Calculations on WC-type molybdenum mononitride in P-6m2 with PET-OMAD-S (machine-learned potential) (remark: without LO-TO splitting) yield a highest-frequency Γ mode without LO–TO splitting of 486 1/cm.

With CHGNet 0.3.0 (machine-learned potential), we obtain for hcp Sr in P63/mmc (remark: without LO-TO splitting) a highest-frequency Γ mode without LO–TO splitting of 87 1/cm.

With GFN1-xTB (tight binding), we obtain for NbRu3O8 in Cmmm (remark: without LO-TO splitting) a highest-frequency Γ mode without LO–TO splitting of 617 1/cm.

Calculations on Fe2CoPt in Pmmm with EAM (force field) (remark: without LO-TO splitting) yield a highest-frequency Γ mode without LO–TO splitting of 281 1/cm.

With MACE-MPA-0+D3(BJ) (machine-learned potential), we obtain for CdZnSnO4 in Pmma (remark: without LO-TO splitting) a highest-frequency Γ mode without LO–TO splitting of 652 1/cm.

Calculations on HfWCSi in R3m with PET-OMAD-S (machine-learned potential) (remark: without LO-TO splitting) yield a highest-frequency Γ mode without LO–TO splitting of 655 1/cm.

With r2SCAN meta-GGA, we obtain for Ga2AlN3 in Imm2 (under uniaxial strain of +2% in the [010] direction, other dimensions fixed) (remark: without LO-TO splitting) a highest-frequency Γ mode without LO–TO splitting of 688 1/cm.

With PET-MAD-S 1.6 (machine-learned potential), we obtain for Hf2CSi in Pmm2 (remark: without LO-TO splitting) a highest-frequency Γ mode without LO–TO splitting of 422 1/cm.

Calculations on wurtzite gallium(III) arsenide (-1.6% axial strain in the [1-100] direction) with Tersoff (force field) (remark: without LO-TO splitting) yield a highest-frequency Γ mode without LO–TO splitting of 353 1/cm. In the lab, GaAs (P63mc) shows a highest zone-centre phonon of 267 cm⁻¹ (nanostructure, Raman scattering at room temperature).

With PET-MAD-S 1.6 (machine-learned potential), we obtain for Sb3B5As8 in Pm (remark: without LO-TO splitting) a highest-frequency Γ mode without LO–TO splitting of 797 1/cm.

With DFT (PBEsol), we obtain for AlBNP in P3m1 ((0001) biaxial strain, ε_∥ = -3%, ε_⊥ = 0) (remark: without LO-TO splitting) a highest-frequency Γ mode without LO–TO splitting of 901 1/cm.

Calculations on CsRbO in F-43m with DFT (PBE) (remark: without LO-TO splitting) yield a highest-frequency Γ mode without LO–TO splitting of 142 1/cm.

With GFN1-xTB (tight binding), we obtain for CuPt-ordered InGaP2 (remark: without LO-TO splitting) a highest-frequency Γ mode without LO–TO splitting of 344 1/cm. In the lab, InGaP2 (alloy, F-43m) shows a highest zone-centre phonon of 372 cm⁻¹ (infrared transmission).

With PET-OMat-S (machine-learned potential), we obtain for WRhCo2 in P4/mmm (remark: without LO-TO splitting) a highest-frequency Γ mode without LO–TO splitting of 237 1/cm.

Calculations on Y2ScNb in Pmm2 with PET-OMat-S (machine-learned potential) (remark: without LO-TO splitting) yield a highest-frequency Γ mode without LO–TO splitting of 185 1/cm.

With MACE-MPA-0 (machine-learned potential), we obtain for W2MoO9 in P4/mmm (remark: without LO-TO splitting) a highest-frequency Γ mode without LO–TO splitting of 818 1/cm.

With DFT (PBEsol), we obtain for CdZn3SeTe3 in P3m1 (at 4.5 GPa) (remark: without LO-TO splitting) a highest-frequency Γ mode without LO–TO splitting of 219 1/cm.

Calculations on BiSbTe3 in R3m with PET-OMAD-S+D3(BJ) (machine-learned potential) (remark: without LO-TO splitting) yield a highest-frequency Γ mode without LO–TO splitting of 159 1/cm. Experiment gives BiSbTe3 (alloy, R-3m) a highest zone-centre phonon of 155.5 cm⁻¹ (Raman).

Calculations on 2H-silicon carbide (+1.5% isotropic strain within the (0001) plane) with CHGNet 0.3.0 (machine-learned potential) (remark: without LO-TO splitting) yield a highest-frequency Γ mode without LO–TO splitting of 738 1/cm. In the lab, unstrained SiC (3C (zinc blende), F-43m) shows a highest zone-centre phonon of 797.5 cm⁻¹ (292 K, FTIR reflectance).

With DFT (PBEsol), we obtain for BaTaPO2 in P4/mmm (remark: without LO-TO splitting) a highest-frequency Γ mode without LO–TO splitting of 424 1/cm.

Calculations on Sc2ZnAl in P4/mmm with SevenNet-l3i5 (machine-learned potential) (remark: without LO-TO splitting) yield a highest-frequency Γ mode without LO–TO splitting of 259 1/cm.

With DFT-LDA, we obtain for bismuth monotelluride in Fm-3m ((110) biaxial strain, ε_∥ = +1.5%, ε_⊥ = 0) (remark: without LO-TO splitting) a highest-frequency Γ mode without LO–TO splitting of 99 1/cm. In the lab, BiTe (P-3m1) shows a highest zone-centre phonon of 128 cm⁻¹ (film, Raman at room temperature).

With DFT (PBEsol), we obtain for SnZnTe2 in R-3m (remark: without LO-TO splitting) a highest-frequency Γ mode without LO–TO splitting of 145 1/cm.

Calculations on Ti4SiC in Imma with PET-OMAD-S (machine-learned potential) (remark: without LO-TO splitting) yield a highest-frequency Γ mode without LO–TO splitting of 606 1/cm.